Computed values

[Stillinger-Weber (force field)] wurtzite mercury telluride: volume = 34 Å3/atom; vs measured: HgTe (F-43m): volume = 33.70 Å³/atom (diffraction)
[PBE] Ca₂Hg₂AsSb in P4mm, #99: volume = 32 Å3/atom
[r²SCAN] B2 ruthenium aluminide, -2.4% (001) biaxial strain: volume = 13 Å3/atom; vs measured: unstrained RuAl (Pm-3m): volume = 13.39 Å³/atom (diffraction)
[rigid-ion Morse (force field)] SrTiO3 in R3m (remark: doubtful): volume = 12 Å3/atom; vs measured: SrTiO3 (Pm-3m): volume = 11.91 Å³/atom (diffraction)
[LDA] spinel trinickel tetrasulfide: volume = 14 Å3/atom; vs measured: volume = 15.10 Å³/atom (diffraction)
[Vashishta (force field)] high quartz (silica), -3.6% (112̄0) biaxial strain: volume = 13 Å3/atom; vs measured: unstrained SiO2 (P6222): volume = 13.23 Å³/atom (diffraction)
[PBEsol] CdMn2ZnTe4 in Cm, -1% biaxial strain in the (001) plane: volume = 31 Å3/atom
[GFN1-xTB (tight binding)] SiGe in P3m1, #156: volume = 23 Å3/atom
[rev-vdW-DF2] Sn₂OF₂ in C2/m, #12, -0.5% (001) biaxial strain: volume = 19 Å3/atom; vs measured: unstrained Sn2OF2 (C2/m): volume = 18.87 Å³/atom (diffraction)
[PW91] NiRu in R3̄m, #166, -1.6% (0001) biaxial strain: volume = 12 Å3/atom
[PBEsol] potassium hexabromoselenate in Fm3̄m, #225, +1.5% (001) biaxial strain: volume = 31 Å3/atom; vs measured: unstrained K2SeBr6 (Fm-3m): volume = 30.91 Å³/atom (diffraction)
[PET-OMat-S+D3(BJ) (machine-learned potential)] InGa₂N₃ in P3̄m1, #164, +2% uniaxial deformation along [112̄0]: volume = 11 Å3/atom
[r²SCAN] Pb2GeSi5 in Cm, -1% uniaxial strain along [010]: volume = 24 Å3/atom
[PBE+U] Mn₂Cu₂OF₆ in Fd3̄m, #227: volume = 13 Å3/atom
[PBE+U] Sn₂FeK₂O₆ in C222₁, #20: volume = 20 Å3/atom
[PBE] Ga₃NPAs in P3m1, #156: volume = 19 Å3/atom
[PBE] Ti3Sb in Pm-3n, -0.8% uniaxial strain along [001]: volume = 18 Å3/atom; vs measured: unstrained Ti3Sb (Pm-3n): volume = 17.76 Å³/atom (diffraction)
[PBEsol] VTi₃Si₄ in Pmmm, #47: volume = 14 Å3/atom
[PBE] NiCoFe₂B₄ in Pm, #6, -1% (001) biaxial strain: volume = 8 Å3/atom
[Stillinger-Weber (force field)] Hg₅Se₂Te₃ in R3m, #160: volume = 31 Å3/atom
[PBE+D3(BJ)] CdI2-type hafnium disulfide, -1% uniaxial deformation along [11̄00]: volume = 22 Å3/atom
[PBEsol] scandium oxide in R3̄c, #167: volume = 12 Å3/atom; vs measured: Sc2O3 (Ia-3): volume = 11.92 Å³/atom (diffraction)
[PBE] phi-In₂Ag: volume = 23 Å3/atom; vs measured: volume = 22.17 Å³/atom (diffraction)
[PBEsol] klockmannite CuSe in P63/mmc, at 2.5 GPa: volume = 19 Å3/atom; vs measured: CuSe (P63/mmc) at ambient pressure: volume = 19.31 Å³/atom (diffraction)
[MACE-MPA-0 (machine-learned potential)] Al₂PAs in R3m, #160, +2% (0001) biaxial strain: volume = 23 Å3/atom
[PBEsol] SnSiO4 in P21, -0.75% uniaxial strain along [001]: volume = 18 Å3/atom
[GFN1-xTB (tight binding)] Ti₃HfO₈ in C222, #21: volume = 11 Å3/atom
[r²SCAN] periclase (magnesium oxide): volume = 9 Å3/atom; vs measured: volume = 9.35 Å³/atom (300 K, diffraction)
[PET-OMat-S (machine-learned potential)] InSc₄N₅ in Immm, #71: volume = 12 Å3/atom
[PBEsol] InSc₂YN₄ in I4/mmm, #139, +2.25% uniaxial deformation along [100]: volume = 13 Å3/atom
[PET-MAD-S 1.6+D3(BJ) (machine-learned potential)] wurtzite gallium nitride in P6₃mc, #186, +0.5% (0001) biaxial strain: volume = 11 Å3/atom; vs measured: unstrained GaN (P63mc): volume = 11.52 Å³/atom (diffraction)
[PBEsol] Mo₂WN₃ in P6₃/mmc, #194: volume = 10 Å3/atom